DFT results

Compound  Space group  Case  Functional  Remark  Average volume per atom [Å3/atom]  experimental value
1T-TiSSe  -  -  LDA  -  18.5  -
NaCl-type yttrium monoselenide  -  at 3 GPa  PW91  -  23.1  YSe (Fm-3m) at ambient pressure: volume = 23.76 Å³/atom (diffraction)
orthorhombic LaScO3  Pnma  -1.2% biaxial strain in the (001) plane  MACE-MPA-0 (machine-learned potential)  -  13.3  unstrained LaScO3 (Pnma): volume = 13.31 Å³/atom (diffraction)
HfNb2C3  No. 12  C2/m order with 39% unlike pairs  PBE  -  11.7  -
Sc3AlN4  No. 166  -  PBEsol  -  10.5  -
SnSbBr  No. 156  -  rVV10  doubtful: it relaxed to a cell whose proportions differ from the given one's by over 8%  33.3  -
HfZr2TiO8  I-42m  -  PET-MAD-S 1.6 (machine-learned potential)  -  11.0  -
Ge3Si3N8  No. 174  +2.4% biaxial strain in the (0001) plane  PET-OMat-S (machine-learned potential)  -  12.1  -
fcc niobium  -  -  PBE  -  18.7  Nb (Im-3m): volume = 18.07 Å³/atom (diffraction)
MoCo  No. 166  -  PBE  -  13.4  -
GaB2N2Sb  P3m1  -  PBEsol  -  11.6  -
Sn3Bi2  No. 224  -  PBE  -  39.2  -